Calculated properties

| compound | space group | system | method | remark | result | experimental value |
|---|---|---|---|---|---|---|
| Magnéli phase V4O7 | - | - | PBE0 | - | atomic volume 10.1 Å³/atom | volume = 9.82 Å³/atom (diffraction) |
| orthorhombic CsPbBr3 | Pnma | - | DFT-HSE06 | - | calculated minimum direct band gap 2.73 eV | - |
| NaV2O4 | C2/c, No. 15 | - | DFT-r2SCAN | - | atomic volume 11.7 Å³/atom | volume = 11.58 Å³/atom (293 K, diffraction) |
| CeNiC2 | Amm2 | - | DFT-HSE06 | - | magnetic moment 0.30 μB/atom | - |
| Heusler LiPd2Ge | - | - | DFT-r2SCAN | - | atomic volume 13.7 Å³/atom | - |
| Pd2Al | Pnma, No. 62 | - | vdW-DF-cx | - | E_form -0.83 eV per atom | - |
| geikielite (MgTiO3) | - | - | AM05 | - | calculated minimum direct band gap 3.66 eV | band gap = 3.7 eV (298 K) |
| T′-Nd2CuO4 | - | - | DFT-HSE06 | of the electrons alone, at long wavelengths | refractive index n 2.17; refractive index anisotropy (Δn) 0.272 | - |
| akimotoite (MgSiO3) | R-3 | - | DFT-PBEsol | - | effective isotropic shear modulus μ 124 GPa; E_iso 308 GPa; Poisson coefficient ν in the isotropic approximation 0.242; c11 434 GPa; c12 146 GPa; c13 77.8 GPa | shear modulus = 130 GPa (Brillouin scattering), Poisson's ratio = 0.24 (akimotoite), C11 = 472 GPa (ilmenite structure, 298 K), C12 = 153 GPa (single crystal, Brillouin spectroscopy at room conditions), C13 = 70 GPa (ilmenite, single crystal); MgSiO3 (phase not stated): Young's modulus = 90 GPa (ceramic) |
| Ti2AlN MAX phase | - | - | HSEsol | - | c33 331 GPa; c44 147 GPa; c66 148 GPa | - |
| Tl2CdSnSe4 | I-42m, No. 121 | r2SCAN+rVV10 optimized structure | B3LYP | - | calculated bandgap energy 1.60 eV | band gap = 1.32 eV (300 K, optical absorption) |
| rhombohedral NiS | - | - | RPBE | - | magnetic moment 0.00 μB/atom | - |
| CrOCl | Pmmn | - | vdW-DF3-opt2 | - | effective isotropic shear modulus μ 31.0 GPa; E_iso 75.9 GPa; Poisson coefficient ν in the isotropic approximation 0.223; c11 148 GPa; c12 28.1 GPa; c13 16.3 GPa | - |
| YNiAl2 | Cmcm | - | r2SCAN+D4 | - | atomic volume 17.6 Å³/atom | - |
| ferroelectric LiTaO3 | R3c | - | PBE+D3 | - | unit cell dimension a 5.139 Å; cell length c 13.830 Å | a = 5.153, c = 13.755 Å (rhombohedral) |
| EuF2 | Fm-3m | - | vdW-DF-cx | - | E_form -3.83 eV per atom | formation enthalpy = -1188 kJ/mol, or -4.105 eV/atom (298 K, Knudsen effusion with gas dissociation energy) |
| zircon-type ZrSiO4 | - | - | BLYP | - | high-frequency relative permittivity 4.11 | electronic permittivity = 3.84 (zircon, above 10^12 Hz) |
| MnI2 | P-3m1, No. 164 | - | DFT-r2SCAN | - | cohesive energy 2.74 eV per atom | cohesive energy = 2.64 eV per atom (heats of formation) |
| spinel CoCr2O4 | - | - | LAK | - | magnetic moment 0.43 μB/atom | net moment = 0.0114 μB/atom (the net moment of a conical spiral, on a single crystal) |
| Pb7O4(BO3)Br3 | C2/c | - | r2SCAN0 | - | atomic volume 21.6 Å³/atom | volume = 21.17 Å³/atom (293 K, diffraction) |
| KB3O5 | P2_1/c, No. 14 | - | DFT-r2SCAN | - | E_form -2.58 eV per atom | K2B6O10 (phase not stated): formation enthalpy = -1107.4 kcal/mol (polycrystal, 298 K, solution calorimetry) |
| CsBi3Se5 | Pnma, No. 62 | - | DFT (LDA) | - | atomic volume 30.7 Å³/atom | volume = 32.86 Å³/atom (293 K, diffraction) |
| LaCu2 | P6/mmm, No. 191 | - | revTPSS | - | E_form -0.11 eV per atom | - |
| K3B6O10Cl | R3m, No. 160 | - | revPBE+D3 | - | atomic volume 13.2 Å³/atom | volume = 12.99 Å³/atom (296 K, diffraction) |